[PBE+D3(BJ)] monoclinic Sn3S2Se4 in Cm, No. 8, substitutional I on the S site (I(S)) (site 1 of 2), 1 in every 6 substituted: lattice parameter along the a axis = 13.93 Å, unit cell dimension b = 3.802 Å, unit-cell edge length c = 8.989 Å, ⟨d⟩ from the doped site to its 3 NNs = 3.054 Å, change in average atomic volume = 4.503 %
[DFT-PBEsol] alpha-quartz SiO2 in P3221, N substituting for O, 16.7% N: lattice parameter along the a axis = 4.957 Å, unit-cell edge length c = 5.469 Å, ⟨d⟩ from the doped site to its 2 NNs = 1.705 Å
[DFT-PBE] GeSiO4 in P21: lattice parameter along the a axis = 5.079 Å, unit cell dimension b = 5.116 Å, unit-cell edge length c = 7.144 Å
[DFT-PBE] rhombohedral LaNdH6 in R-3m, No. 166, substitutional Y on the Nd site (Y(Nd)), 1 in every 4 substituted: lattice parameter along the a axis = 3.848 Å, unit-cell edge length c = 18.86 Å, ⟨d⟩ from the doped site to its 8 NNs = 2.266 Å, change in average atomic volume = -1.328 %
[DFT-PBE] PtNiGe2, (010) surface slab, with a thickness of about 11 Å, orientation given in the ordered crystal's own axes: lattice parameter along the a axis = 3.649 Å, unit cell dimension b = 6.063 Å, nearest-neighbor distance averaged over all atoms = 2.448 Å, z_max − z_min of the atomic positions = 10.33 Å
[DFT-PBE] triclinic Si2GeN4 in P1, No. 1, substitutional In on the Ge site (In(Ge)) (site 2 of 4), 1 in every 4 substituted: lattice parameter along the a axis = 5.828 Å, unit cell dimension b = 8.033 Å, unit-cell edge length c = 8.066 Å, ⟨d⟩ from the doped site to its 4 NNs = 2.052 Å, change in average atomic volume = 3.109 %
[DFT-PBEsol] In3AlGa2S3Se3, isolated sheet: lattice parameter along the a axis = 6.530 Å, z_max − z_min of the atomic positions = 5.017 Å
[PBE+D3(BJ)] TaSnSe4 in P2/m: lattice parameter along the a axis = 5.908 Å, unit cell dimension b = 3.630 Å, unit-cell edge length c = 6.774 Å, crystal density = 7.038 g/cc, nearest-neighbor distance averaged over all atoms = 2.619 Å, ∠(a, c) of the conventional cell = 91.28 °
[DFT-PBE] Cr2CO in P-6m2 (remark: doubtful): lattice parameter along the a axis = 2.717 Å, unit-cell edge length c = 5.318 Å, crystal density = 6.447 g/cc, nearest-neighbor distance averaged over all atoms = 2.031 Å, shortest interatomic distance = 2.004 Å
[PBE+D3(BJ)] monoclinic W3MoS6Se2 in Pm, No. 6, substitutional P on the S site (P(S)) (site 5 of 6), 1 in every 12 substituted: lattice parameter along the a axis = 5.542 Å, unit cell dimension b = 3.200 Å, unit-cell edge length c = 12.14 Å, ⟨d⟩ from the doped site to its 3 NNs = 2.423 Å, change in average atomic volume = -1.318 %
[DFT-PBEsol] orthorhombic SrCu2O3 in Cmmm, No. 65: lattice parameter along the a axis = 3.916 Å, unit cell dimension b = 11.46 Å, unit-cell edge length c = 3.498 Å [measured: a = 3.93 Å (290 K, powder X-ray diffraction, on the paper's own axes)]
[rev-vdW-DF2] orthorhombic Ge4SSe3 in Pmc2_1, No. 26: lattice parameter along the a axis = 7.674 Å, unit cell dimension b = 4.368 Å, unit-cell edge length c = 10.90 Å, crystal density = 5.085 g/cc, nearest-neighbor distance averaged over all atoms = 2.526 Å, average spacing between adjacent layers = 5.451 Å
[DFT-PBEsol] BiSb3Se6, sheet: lattice parameter along the a axis = 4.025 Å, unit cell dimension b = 6.982 Å, z_max − z_min of the atomic positions = 6.896 Å
[DFT-PBE] tetragonal HfTiGe2O8 in I-4m2, No. 119, substitutional Al on the Ge site (Al(Ge)) (site 1 of 2), 1 in every 4 substituted: lattice parameter along the a axis = 6.553 Å, unit-cell edge length c = 6.302 Å, ⟨d⟩ from the doped site to its 4 NNs = 1.777 Å, change in average atomic volume = -0.137 %
[DFT-PBE] L21 LuAu2In, substitutional Cd on the In site (Cd(In)), 1 in every 8 substituted: lattice parameter along the a axis = 6.930 Å, ⟨d⟩ from the doped site to its 8 NNs = 2.991 Å, change in average atomic volume = -0.136 %
[DFT-r2SCAN] AlN, substitutional Mg on the Al site (Mg(Al)), 1 in every 18 substituted: lattice parameter along the a axis = 3.125 Å, unit-cell edge length c = 4.974 Å, ⟨d⟩ from the doped site to its 4 NNs = 2.036 Å, change in average atomic volume = 1.284 %
[DFT-PBE] tetragonal Al2SbAs in P-4m2, No. 115: lattice parameter along the a axis = 4.226 Å, unit-cell edge length c = 5.980 Å
[DFT-r2SCAN] rhombohedral HfWCGe in R3m, No. 160, substitutional N on the C site (N(C)), 1 in every 7 substituted: lattice parameter along the a axis = 3.269 Å, unit-cell edge length c = 18.88 Å, ⟨d⟩ from the doped site to its 6 NNs = 2.227 Å, change in average atomic volume = -0.221 %
[DFT-r2SCAN] rhombohedral ZrAg in R-3m, No. 166, substitutional Sc on the Zr site (Sc(Zr)), 1 in every 16 substituted: lattice parameter along the a axis = 3.015 Å, unit-cell edge length c = 15.28 Å, ⟨d⟩ from the doped site to its 12 NNs = 3.067 Å, change in average atomic volume = 0.313 %
[DFT-PBEsol] tetragonal Au3Cu in P4/mmm, No. 123, substitutional Co on the Cu site (Co(Cu)), 1 in every 8 substituted: lattice parameter along the a axis = 2.876 Å, unit-cell edge length c = 7.528 Å, ⟨d⟩ from the doped site to its 12 NNs = 2.717 Å, change in average atomic volume = -0.043 %
[rev-vdW-DF2] orthorhombic BN in Fmm2, No. 42, substitutional O on the N site (O(N)), 1 in every 12 substituted: lattice parameter along the a axis = 2.504 Å, unit cell dimension b = 6.220 Å, unit-cell edge length c = 4.363 Å, ⟨d⟩ from the doped site to its 3 NNs = 1.493 Å, change in average atomic volume = -5.016 %
[DFT-PBE] AlBN2 in R3m: lattice parameter along the a axis = 2.866 Å, unit-cell edge length c = 14.06 Å, crystal density = 3.276 g/cc, nearest-neighbor distance averaged over all atoms = 1.650 Å, shortest interatomic distance = 1.524 Å
[DFT-PBEsol] tetragonal Mg2AsH in P4/mmm, No. 123, substitutional Se on the As site (Se(As)), 1 in every 8 substituted: lattice parameter along the a axis = 4.211 Å, unit-cell edge length c = 3.650 Å, ⟨d⟩ from the doped site to its 8 NNs = 2.855 Å, change in average atomic volume = 0.606 %
[DFT-PBE] rhombohedral Hf5Zr2N7 in R-3m, No. 166: lattice parameter along the a axis = 3.218 Å, unit-cell edge length c = 55.44 Å